Calculated properties

Pd8SbP (P-4) by r²SCAN => volume 15.8 Å³ per atom
Cs2MgBr4 (I4/mmm) by r2SCAN+rVV10 => volume 35.9 Å³ per atom
Be7Te5Se2 (P21) by HSE06 => volume 20.7 Å³ per atom
tetragonal BaNi2As2 by PBE => volume 20.4 Å³ per atom
diaspore (aluminum oxyhydroxide) (Pnma) by r²SCAN => volume 7.4 Å³ per atom [expt.: volume 7.37 Å³/atom (diffraction)]
Pb2LaF7 (C2/m), no spin by r²SCAN => volume 16.4 Å³ per atom
Al4Hf3S12 (C2/m) by r2SCAN+rVV10 => volume 22.4 Å³ per atom
aluminum tantalate (AlTaO4) (P2/c) by r²SCAN => volume 10.0 Å³ per atom [expt.: AlTaO4 (C2/m): volume 11.73 Å³/atom (diffraction)]
Ba2IrPt (P-3m1) by r²SCAN => volume 30.4 Å³ per atom
TiNF (R-3m) by r2SCAN+rVV10 => volume 11.0 Å³ per atom
aluminum vanadate (AlVO4) (Cmcm) by r2SCAN+rVV10 => volume 10.6 Å³ per atom
cubic double perovskite Cs2BiCuBr6 by r2SCAN+rVV10 => volume 32.9 Å³ per atom
Li3TcO5 (P21/m) by r2SCAN+rVV10 => volume 11.0 Å³ per atom
BaCa2N2 (P-3m1) by r²SCAN => volume 20.0 Å³ per atom
Hf2N2S (Immm) by r2SCAN+rVV10 => volume 16.4 Å³ per atom
KSrTaO4 (I4mm) by r²SCAN => volume 14.7 Å³ per atom
MgIrP (Pnma) by r²SCAN => volume 14.8 Å³ per atom
KAuAlP (P3m1) by r²SCAN => volume 26.2 Å³ per atom
GaAlS3 (C2/m) by HSE06+D3 => volume 18.2 Å³ per atom
α-platinum dioxide (P-3m1) by rev-vdW-DF2 => volume 11.8 Å³ per atom
Sc4HgSi4 (Pmmn) by r²SCAN => volume 18.5 Å³ per atom
KCuO2 (Cmcm) by r2SCAN+rVV10 => volume 16.8 Å³ per atom [expt.: volume 17.33 Å³/atom (diffraction)]
Y4Sb3 (I-43d) by PBE => volume 27.9 Å³ per atom [expt.: volume 26.47 Å³/atom (diffraction)]
ThPt6B2 (C2/m) by r²SCAN => volume 15.8 Å³ per atom